First-principles data

cubic LiCu₃TiS₄ (P-43m)
functional: r2SCANh
calculated E_g^dir: 2.84 eV

melilite-type strontium magnesium disilicate, using the r²SCAN-relaxed structure
functional: HLE17
calculated E_g^dir: 6.41 eV

Ruddlesden-Popper Ba₃Zr₂S₇ (P4₂/mnm)
functional: r2SCAN+D3
calculated E_g^dir: 1.19 eV
observed: band gap 1.28 eV (single crystal, 295 K, photoluminescence peak)

orthorhombic palladium disulfide, based on the r²SCAN-rVV10 crystal structure
functional: LAK
calculated E_g^dir: 1.09 eV

molybdite (molybdenum(VI) oxide), based on the r²SCAN-rVV10 crystal structure
functional: CAM-B3LYP
calculated E_g^dir: 7.33 eV
observed: MoO3 (orthorhombic alpha-MoO3, Pnma): smallest direct gap 3.2 eV (nanostructure, diffuse reflectance spectroscopy)

orthorhombic Pb₃(B₃O₇)(NO₃) (Pnma), using the r²SCAN-relaxed structure
functional: DD-r2SCANH with spin-orbit coupling
calculated E_g^dir: 5.56 eV

orthorhombic EuGa₂Se₄ (Fddd)
functional: r2SCAN0
calculated E_g^dir: 3.31 eV

trigonal lead germanate (Pb₅Ge₃O₁₁) (P3)
functional: vdW-DF3-opt2
calculated E_g^dir: 2.39 eV
observed: band gap 3.2 eV (single crystal, approximate)

thenardite (sodium sulphate) (Fddd)
functional: HSE06+D3
calculated E_g^dir: 7.32 eV

MnSO4 (Cmcm)
functional: r2SCANh
calculated E_g^dir: 5.40 eV

alpha-As2Te3 (C2/m)
functional: PBE0
calculated E_g^dir: 1.38 eV
observed: band gap 1.0 eV (298 K)

monoclinic RbAuI₃ (C2/m), based on the r²SCAN-rVV10 crystal structure
functional: r2SCANh
calculated E_g^dir: 0.99 eV